Computed values

- ZnSe$_{0.745}$S$_{0.255}$ [F-43m], random substitutional alloy: DFT (r2SCAN) average volume per atom 21.9 Å³/atom
- orthorhombic La$_{4}$AuO$_{4}$I$_{3}$ [Amm2]: r²SCAN+rVV10 average volume per atom 24.2 Å³/atom
- MnPt$_{0.75}$Ir$_{0.25}$ [P4/mmm], random substitutional alloy: DFT (r2SCAN) average volume per atom 14.4 Å³/atom
- YAM (yttrium aluminium monoclinic): DFT (r2SCAN) average volume per atom 13.5 Å³/atom [expt.: volume = 13.60 Å³/atom (293 K, diffraction)]
- Ni$_{0.746}$Co$_{0.254}$ [Fm-3m], random substitutional alloy: DFT (r2SCAN) average volume per atom 10.6 Å³/atom
- PdTeSe4 [C2/m]: r²SCAN+rVV10 average volume per atom 24.2 Å³/atom
- monoclinic AgMo$_{6}$Te$_{6}$ [C2/m]: r²SCAN+rVV10 average volume per atom 25.1 Å³/atom [expt.: volume = 24.63 Å³/atom (diffraction)]
- monoclinic CuV$_{4}$O$_{11}$ [Cm]: DFT (r2SCAN) average volume per atom 11.5 Å³/atom
- YCr$_{0.5}$Mn$_{0.5}$O$_{3}$ [Pnma], random substitutional alloy: r²SCAN+U average volume per atom 11.2 Å³/atom
- stannite copper manganese tin sulfide: DFT (r2SCAN) average volume per atom 20.3 Å³/atom
- MgGeAs2 [I-42d]: DFT (r2SCAN) average volume per atom 24.7 Å³/atom
- triclinic AgPdCl$_{4}$ [P-1]: r²SCAN+rVV10 average volume per atom 23.1 Å³/atom
- CuAl$_{0.25}$Fe$_{0.75}$S$_{2}$ [I-42d], random substitutional alloy: DFT (r2SCAN) average volume per atom 18.1 Å³/atom
- 211 MAX phase Zr$_{2}$AlC: DFT (r2SCAN) average volume per atom 17.4 Å³/atom
- Hf0.35Zr0.65Se3 [P21/m], random alloy: r²SCAN+rVV10 average volume per atom 23.9 Å³/atom
- tetragonal SrAgTeF [P4/nmm]: DFT (r2SCAN) average volume per atom 22.8 Å³/atom
- Pb0.489Mg0.511Se [Fm-3m], random alloy: r²SCAN+rVV10 average volume per atom 24.7 Å³/atom
- CoSnZr [I4/mcm], random substitutional alloy: DFT (r2SCAN) average volume per atom 18.2 Å³/atom
- monoclinic Ta$_{2}$VC$_{2}$ [C2/m]: DFT (r2SCAN) average volume per atom 12.0 Å³/atom
- orthorhombic diantimony trisulfide: r²SCAN+rVV10 average volume per atom 24.7 Å³/atom [expt.: volume = 24.37 Å³/atom (diffraction)]
- Cu2HgSiSe3S [Pmn21], random alloy: DFT (r2SCAN) average volume per atom 21.7 Å³/atom
- monoclinic AsSeBr [P2$_{1}$/m]: r²SCAN+rVV10 average volume per atom 26.6 Å³/atom
- Ni$_{0.5}$Fe$_{1.5}$B [I4/mcm], random substitutional alloy: DFT (r2SCAN) average volume per atom 9.0 Å³/atom
- Pd$_{0.254}$Au$_{0.746}$ [Fm-3m], random substitutional alloy: DFT (r2SCAN) average volume per atom 16.8 Å³/atom
- Ta$_{5}$Si$_{0.75}$Ge$_{2.25}$ [I4/mcm], random substitutional alloy: DFT (r2SCAN) average volume per atom 16.3 Å³/atom
- rhombohedral Mg$_{4}$Pd$_{3}$Au [R-3m]: DFT (r2SCAN) average volume per atom 16.1 Å³/atom
- alpha-zinc molybdenum oxide: DFT (r2SCAN) average volume per atom 14.4 Å³/atom [expt.: volume = 14.27 Å³/atom (diffraction)]
- MnCu4In [P63mc]: DFT (r2SCAN) average volume per atom 13.7 Å³/atom
- ZnSnSb$_{1.25}$As$_{0.75}$ [I-42d], random substitutional alloy: r²SCAN+rVV10 average volume per atom 28.7 Å³/atom
- La3Ir3O11 [Pn-3]: DFT (r2SCAN) average volume per atom 12.6 Å³/atom [expt.: volume = 12.60 Å³/atom (diffraction)]
- trigonal Bi$_{4}$GeTe$_{7}$ [P-3m1]: r²SCAN+rVV10 average volume per atom 33.5 Å³/atom
- Ta$_{0.722}$Nb$_{0.278}$Si$_{2}$ [P6$_{2}$22], random substitutional alloy: DFT (r2SCAN) average volume per atom 14.4 Å³/atom